Calculated properties

[the RPA on formation and cohesion (on PBEsol's orbitals)] Li₄Ca₃Si₂N₆ (space group C2/m): random-phase-approximation (RPA) formation energy = -1.06 eV/atom, RPA cohesive energy = 4.26 eV/atom
[r2SCAN] ZrCu₂Be₂Al (space group Cmmm): density ρ = 5.70 g/cm³, ΔE vs. competing phases = 48 meV/atom, atomisation energy per atom = 4.40 eV/atom, D(EF) = 0.46 per eV per atom
[r2SCAN] GdTh₂B₆C₃ (space group P6/mmm): E_f = -0.60 eV/atom
[r2SCAN+rVV10] MnSe₂ (space group Pnnm): V/N = 21.9 Å³/atom [experimental value: MnSe2 (Pa-3): volume 22.02 Å³/atom (diffraction)]
[r2SCAN] Sc5NiTl3 (space group P63/mcm): E_f = -0.40 eV/atom
[r2SCAN] Li₄CoRuO₆ (space group C2): computed smallest valence-to-conduction band separation at the same k-point = 1.10 eV
[r2SCAN] UNi2Si2 (space group P4/nmm): max. atomic moment = 2.12 Bohr magnetons, saturation magnetic polarisation Js = 0.00 T, absolute value of the spin polarization at EF = 0.0 %, energy advantage of parallel spin alignment over the best alternative arrangement = -69 meV per magnetic atom
[r2SCAN] Li₂AlGe (space group Fm3̄m): E_f = -0.16 eV/atom